Calculated properties

1. (10-10) Co1 Rh1 surface (space group R-3m), t_film = 5.3 Å: DFT (PBE) DOS near EF (about ±0.2 eV) 1.487 states/eV per atom, spin polarization around the Fermi energy -43.06 %, largest on-site spin moment 2.075 μB
2. Ge3 S1 Se1 Te1 (space group Cm): DFT-LDA calculated smallest valence-to-conduction band gap at the same k-point 0.366 eV
3. Al4 As2 P1 Sb1 (space group Pm): DFT (PBE) cell volume per atom 24.4 Å^3/atom
4. Pb2SeTe (space group P4/mmm): DFT (r2SCAN) lattice parameter a 4.505 angstrom, c 6.372 angstrom, calculated density 7.975 g/cm3, average nearest-neighbour interatomic distance 3.185 angstrom, average distance from Se to its 6 nearest neighbors 3.186 angstrom
5. Ge1 S2 Sn1 (space group Pmc2_1), ultrathin sheet, 2 layers thick: HSE06@PBE calculated energy band gap 1.63 eV
6. Pd1 Pt1 Se4 (space group P2_1/c), neutral vacancy on the Pd sublattice (V_Pd), supercell of 24 atoms: DFT (PBEsol) mean outward NN displacement Δr around the defect 0.079 angstrom, maximum host-atom displacement 0.258 angstrom
7. (100) As2 Pd2 Sr1 surface (space group I4/mmm), t_film = 8.7 Å: DFT (PBEsol) E_surf 0.88 J/m2
8. wurtzite gallium arsenide (space group P6_3mc): bond-order (force field) cell volume per atom 22.7 Å^3/atom; vs observed: GaAs (F-43m): volume = 22.59 Å³/atom (diffraction)
9. (110) Ag1 Ba2 Sb1 surface (space group Fm-3m), t_film = 8.9 Å: HSE06@PBE (remark: doubtful: the step to a band edge, which was taken from another method's bands, may not hold here) CBM depth below vacuum 2.56 eV
10. zinc-blende GaP (space group F-43m), (110) surface, 7.7 Å film: DFT (r2SCAN) (remark: doubtful: it includes the strain energy of another functional's geometry) E_surf 0.89 J/m2; vs observed: surface energy = 0.94 J/m² ((110) face, fracture energy, fracture experiments)
11. FeB-type HfSi (space group Pnma), (100) surface, 17.0 Å film: DFT (PBE) DOS near EF (about ±0.2 eV) 0.435 states/eV per atom
12. costibite CoSbS (space group Pmn21), (100) surface, 8.9 Å film: DFT (PBE) E_vac − EF 4.67 eV